Crystal, Space group, experiment, Method, Volume [Å³/atom]
CeFeSi-type TiGdGe, -, volume = 21.32 Å³/atom (diffraction), r²SCAN, 21.4
hexagonal ThInTlF6, P-6, -, HSE06, 17.9
tetragonal ZnLi2SiS4, I-4, -, r2SCANh, 19.3
cubic CoV, Pm-3m, -, r²SCAN, 12.1
Na4LiCoS4, I222, -, r²SCAN, 20.3
cubic Co21Ta2B6, Fm-3m, -, r²SCAN, 9.8
Zn2BeN2, P63/mmc, -, HSE06, 10.0
trigonal Cu2GdBSe4, P3121, -, r2SCAN+rVV10, 19.7